Simulation summary

PET-OMat-S+D3(BJ) (machine-learned potential) run on ordered Cd0.5Zn0.5Se(010) slab (space group Pmc2_1, No. 26), 14.4 Å film finished: surface energy per unit area = 0.5 J/m^2
DFT (PBE) run on nickel boride NiB (space group Cmcm, No. 63), (001) face, 4.5 Å film finished: WF = 5.1 eV
DFT (PBEsol) run on GaAl2P3, (010) film, about 12 Å thick ({110} on the underlying cubic axes), with N for the outermost P finished: electron affinity χ = 4.0 eV
DFT (PBEsol) run on Rh-Co compound RhCo (space group R-3m, No. 166), (10-11) face, 4.5 Å film finished: WF = 5.0 eV
DFT (PBEsol) run on diamond cubic Si finished: calculated width of the largest electronic gap close to EF = 0.468 eV, calculated ε(lowest unoccupied) − ε(highest occupied) = 0.468 eV [expt.: band gap 1.1 eV (diamond cubic)]
DFT (PBE) run on Cd2SeTe (space group P3m1) finished: a-axis lattice constant = 4.532 Å, lattice parameter c = 7.418 Å, ρ = 5.429 g/cm³, mean distance to the closest neighbouring atom = 2.734 Å, shortest interatomic distance d_min = 2.687 Å
DFT (PBEsol) run on SnSi2Ge3 (space group I-4m2, No. 119), neutral Si-site vacancy (VSi), under +1% of biaxial strain in the (001) plane, 54-atom cell, from the pure elements (remark: doubtful) finished: E_f = 1.7 eV
DFT (PBE) run on cesium tin iodide Cs2SnI6 (space group Fm-3m, No. 225), (111) face, 20.9 Å film finished: electron affinity χ = 5.3 eV
DFT (PBE) run on Pt2SeTe3 (space group Cm), (010) surface, 6.0 Å film (remark: doubtful: it includes the strain energy of another functional's geometry) finished: surface energy per unit area = 0.7 J/m^2
optB88-vdW run on CaSiTe3 (space group R3m, No. 160), nanosheet, 1 layer finished: cleavage energy Ecl = 0.4 J/m^2
DFT (LDA) run on NbMo3S8 (space group Pmm2), Sb substituting for S (site 1 of 4), 1 in 16 finished: mean density of states in a window of roughly ±0.4 eV centred on EF = 0.277 states/eV per atom
SevenNet-0 (machine-learned potential) run on strontium titanium tin oxide Sr2TiSnO6 (space group I4/m, No. 87), Ca replacing Sr (CaSr), 1 in 8 finished: substitutional energy = 0.2 eV
DFT (r2SCAN) run on zinc telluride ZnTe (space group F-43m, No. 216), (110) face, 13.1 Å film finished: surface energy per unit area = 0.3 J/m^2 [expt.: surface energy 0.56 J/m² ((110) face, fracture energy, fracture experiments)]
DFT (PBEsol) run on SrMn2As2 (space group P-3m1), Al substituting for As, 1 in 12 (remark: not the ground state) finished: a-axis lattice constant = 3.958 Å, lattice parameter c = 7.300 Å, average distance from the dopant site to its 4 nearest neighbors = 2.460 Å, change in cell volume per atom = 0.899 %
DFT (LDA) run on hafnium zirconium niobium oxide HfZrNb2O8 (space group Pm, No. 6), neutral O-site vacancy (VO) (next to 2 Nb and 1 Zr), 24-atom cell, from the pure elements (remark: doubtful: it includes the strain energy of another functional's geometry) finished: E_f = 5.8 eV
PBE+D3(BJ) run on beta-PbO (space group Pbcm), sheet, 1 layer finished: cleavage energy Ecl = 0.4 J/m^2